First-principles data

With GGA-PBEsol, we obtain for a neutral Rb vacancy in rock-salt rubidium fluoride (periodic cell with 32 atoms) an average displacement of first-nearest-neighbor atoms away from the defect site of 0.181 Å and a largest displacement of a host atom of 0.203 Å.

With PET-OMat-S (machine-learned potential), we obtain for a (11$\bar{2}$0)-oriented surface of ordered Ga$_{0.25}$Al$_{0.75}$Sb (R3m) (film 8.7 angstroms in thickness) a γ$_{surf}$ of 0.52 J/m^2.

With PW91, we obtain for Si6CN7 (P3) (far pair) (remark: doubtful: it includes the strain energy of another functional's geometry) a pair association energy (negative favors association) of -0.616 eV.

With GGA-PBE, we obtain for Zr$_2$CN (R$\bar{3}$m) an a-axis length of 3.284 Å, a unit-cell edge length c of 16.10 Å, a crystallographic density D$_x$ of 6.903 g/cc, an average nearest-neighbor distance of 2.319 Å and a closest atom–atom distance of 2.315 Å.

Calculations on a (010)-oriented surface of GaNbO$_4$ (gallium niobate) (Cmmm) (film 13.4 angstroms in thickness) with GGA-PBEsol yield an ionization potential of 7.23 eV.

Calculations on a neutral As vacancy in wurtzite aluminum arsenide (P6$_3$mc) (periodic cell with 36 atoms) with GGA-PBE (remark: doubtful) yield a net μ$_{spin}$ per cell of 0.188 μB and a maximum site-projected spin moment of 0.010 μB.

Calculations on an ultrathin sheet of NbSe$_2$ (niobium diselenide) (P6$_3$/mmc) (1L) with vdW-DF-cx yield an electron work function of 5.63 eV. As measured, NbSe2 (P63/mmc) has a work function of 5.9 eV.

Calculations on a (11$\bar{2}$0)-oriented surface of hexagonal gallium phosphide (film 3.9 angstroms in thickness) with HSE06@PBE yield a CBM depth below vacuum of 3.53 eV. In experiments on GaP (F-43m), the electron affinity is 3.75 eV.

Calculations on P at the S position (next to 3 Ge) in ordered Sn$_{0.5}$Ge$_{0.5}$S$_2$ (P$\bar{3}$m1) (1 of 16 replaced) with rev-vdW-DF2 yield an energy of substitution of 1.76 eV.

Calculations on a (010)-oriented surface of Ta$_2$W$_3$ (Fmmm) (film 9.1 angstroms in thickness) with GGA-PBEsol yield an electron work function of 4.89 eV.

With GGA-PBE, we obtain for a (11$\bar{2}$0)-oriented surface of LiNbO3-type lithium tantalate (film 10.3 angstroms in thickness) a CBM depth below vacuum of 3.22 eV.

Calculations on N substituting for C (next to 3 Nb and 1 Si) in NbSiC2 (R3m) (1 in 14) with GGA-PBE yield an a-axis length of 3.198 Å, a unit-cell edge length c of 16.69 Å, a mean dopant-site bond length (CN = 4) of 2.004 Å and a relative variation of the volume per atom of -0.619 %.

With PBE0, we obtain for AlIn$_5$WO$_{12}$ (P1) a calculated energy gap of 4.64 eV.

Calculations on a neutral Ir vacancy (site 1 of 2) in RhIr$_3$O$_8$ (P2/m) (vs. pure elements, 24 atoms/cell) with r2SCAN meta-GGA (remark: doubtful: it includes the strain energy of another functional's geometry) yield an E$_f$ of 4.59 eV.

With GGA-PBEsol, we obtain for a neutral N vacancy (next to 3 Si) in ordered Ge$_{0.5}$Si$_{2.5}$N$_4$ (I$\bar{4}$) (periodic cell with 28 atoms) a net μ$_{spin}$ per cell of 0.967 μB and a maximum site-projected spin moment of 0.163 μB.

Calculations on ordered Ga$_{0.6}$Al$_{0.4}$P (Cm) with PET-OMAD-S (machine-learned potential) yield a formation enthalpy of -0.47 eV/atom.